Cs2LiLuCl6 in R-3m, #166; DFT-HSE06; calculated E_g: 6.82 eV
SiPCl in P1, #1, -1.6% uniaxial strain along [001]; GLLB-SC; calculated E_g: 1.63 eV
WSeTe, sheet, +4.8% biaxial strain in its plane; DFT-PBEsol; calculated E_g: 0.78 eV
RuCoAl2 in P4/mmm, #123, +2.25% shear strain between [110] and [001]; LAK; calculated E_g: 0.00 eV
AlIn3P4 in Cm; HSE06@PBE; calculated E_g: 1.87 eV [measured: AlIn3P4 (alloy, P63mc): band gap = 2.05 eV (nanostructure, 300 K, cathodoluminescence)]
BaCaHf2O6 in P4/mmm, #123; DFT-r2SCAN; calculated E_g: 4.23 eV
Cu4MgGa in P-6m2, #187, at 10 GPa; DFT-PBEsol; calculated E_g: 0.00 eV
HfZrO4 in P-4m2, #115, +3% uniaxial strain along [001], other dimensions held; GW (G₀W₀@LDA); calculated E_g: 6.12 eV
Sb4Al2P3As3 in P3m1, #156, at 4 GPa; r2SCAN0; calculated E_g: 0.00 eV
CoCd2 in Fddd, #70; DFT-PBEsol; calculated E_g: 0.00 eV
MoWN2 in P-6m2, #187, on the lattice of CrWN2; SCAN; calculated E_g: 0.00 eV
CdSnO2 in P4mm, #99; HSE06@PBE; calculated E_g: 1.12 eV